DFT results

| formula | symmetry | system | theory | remark | result | experiment |
|---|---|---|---|---|---|---|
| CsGaC9Te2 | P2/m, no. 10 | - | r²SCAN+rVV10 | - | atomic volume 22 A^3/atom | - |
| La6MoO12 | R-3, no. 148 | point defect H_i | derived from HSE06, and from the study of a defect (r²SCAN, against HSE06's band edges, with one trapped carrier's self-interaction removed), and from the study of a defect (r²SCAN, against HSE06's band edges) | - | H⁺ formation energy at the hydrogen donor level 0.58 eV | - |
| CsNi30Sn6Te12 | Cmmm, no. 65 | - | r²SCAN+rVV10 | - | formation energy from the elements -0.2 eV/atom | - |
| Cs2BeI4 | C2/m | (001) surface | r²SCAN+rVV10 | about 0.8 eV less on a face of like energy | CBM depth below vacuum (semi-local functional) 1.55 eV; ionisation potential from a semi-local functional 5.62 eV | - |
| double perovskite Sr2CaMoO6 | - | (11-2) face | r²SCAN+rVV10 | - | ionization energy 5.5 eV | - |
| MnO (manganese(II) oxide) | I-4m2, no. 119 | - | DFT (r2SCAN) | - | magnetic moment per atom 0.0 μ_B/atom | - |
| TiV4MoO9 | P3, no. 143 | - | hybrid DFT (HSE06) | - | formation energy from the elements -2.6 eV/atom | - |
| Gd2WO6 | P2_12_12_1, no. 19 | - | DFT (r2SCAN) | the magnetic order is undecided | magnetic moment per atom 0.0 μ_B/atom | - |
| Tb6Mg23 | Fm-3m, no. 225 | compare: mixture | RPBE against the same mixture | - | RPBE formation energy with respect to the mixture of competing phases 12 meV per atom | - |
| alpha-NbPt3 | - | - | r²SCAN+rVV10 | - | atomic volume 15 A^3/atom | NbPt3 (P21/m): volume = 15.35 Å³/atom (diffraction) |
| TaW3TcO15 | P2_1, no. 4 | - | hybrid DFT (HSE06) | - | calculated direct gap Eg^dir 1.75 eV | - |
| Al2WO6 | P-31m, no. 162 | - | DFT (r2SCAN) | - | atomic volume 9 A^3/atom | - |
| Ga37As34 | P3m1 | (10-12) surface | r²SCAN+rVV10 | - | surface energy per unit area 0.9 J/m2 | - |
| Ra2P | I-42d, no. 122 | (110) face | r²SCAN+D4 | - | work function Φ 2.4 eV | - |
| YGa2Al | P-3m1, no. 164 | (20-21) face | DFT (r2SCAN) | - | surface energy per unit area 1.0 J/m2 | - |
| NaBiS2 (sodium bismuth sulfide) | C2/m, no. 12 | - | r²SCAN+rVV10 | - | mass density 5.29 g/cm³; E_hull (compound itself excluded from the hull) 9 meV per atom; cohesive energy of the solid 3.33 eV/atom | - |
| grossite calcium dialuminate | - | - | DFT (r2SCAN) | - | calculated direct gap Eg^dir 4.77 eV | - |
| RhPdIn2 | Fm-3m | (111) surface | r²SCAN+rVV10 | - | work function Φ 4.5 eV | - |
| rock-salt MgS | Fm-3m | (100) surface | r²SCAN+rVV10 | - | ionization energy 5.7 eV | - |
| CuHgZnAlTe4 | Pc, no. 7 | - | r²SCAN+rVV10 | - | atomic volume 29 A^3/atom | - |
| SrLa7Al8O24 | Pm-3m, no. 221 | - | DFT (r2SCAN) | - | formation energy from the elements -3.5 eV/atom | - |
| KSc3Zr2S6 | P-3m1 | - | DFT (r2SCAN) | - | mass density 3.93 g/cm³; E_hull (compound itself excluded from the hull) 101 meV per atom; cohesive energy of the solid 5.41 eV/atom; density of states at the Fermi energy 0.40 per eV per atom | - |
| SnOF2 | C2/c | - | r²SCAN+rVV10 | - | compression modulus 51 GPa | - |
| Pt2As3 | R-3c, no. 167 | - | DFT (r2SCAN) | - | formation energy from the elements -0.3 eV/atom | - |
| ordered Mg0.25Cd0.75Te | R3m, no. 160 | - | hybrid DFT (HSE06) | - | calculated direct gap Eg^dir 1.79 eV | - |
| Co3Si | Cmcm, no. 63 | - | DFT (r2SCAN) | - | mass density 8.11 g/cm³; E_hull (compound itself excluded from the hull) 11 meV per atom; cohesive energy of the solid 4.94 eV/atom; density of states at the Fermi energy 0.47 per eV per atom | - |
| KBaPtBi | Ama2, no. 40 | (110) face | HSE06, as a correction to r²SCAN+rVV10 | a learned potential puts a cut that couldn't be used 0.22 J/m² lower; the crystal distorts in a learned potential | ionisation energy (IE) of the most stable crystal face calculated with HSE06 2.87 eV; depth of the HSE06 conduction band minimum below the vacuum level 2.05 eV | - |
| AcPtPb | P-62m | (11-21) surface | RPBE | - | adsorption energy of atomic carbon at the GGA-RPBE level 3.44 eV; adsorption energy of CH3 calculated with the RPBE functional 0.78 eV; ΔE(*C) − ΔE(*CH3) (GGA-RPBE) 2.65 eV | - |
| Bi2HgO2S2 | P-4m2, no. 115 | - | hybrid DFT (HSE06) | - | calculated E_gap 1.4 eV | - |
| Ti5Ta2Si2N10 | P-3m1, no. 164 | - | DFT (PBEsol) | - | mass density 7.03 g/cm³; E_hull (compound itself excluded from the hull) 23 meV per atom; density of states at the Fermi energy 0.21 per eV per atom | - |
| CaZrSb | I4/mmm | - | r²SCAN+rVV10 | - | atomic volume 27 A^3/atom | - |
| ZnCl2 (zinc chloride) | P-3m1, no. 164 | - | hybrid DFT (HSE06) | - | calculated direct gap Eg^dir 5.98 eV | - |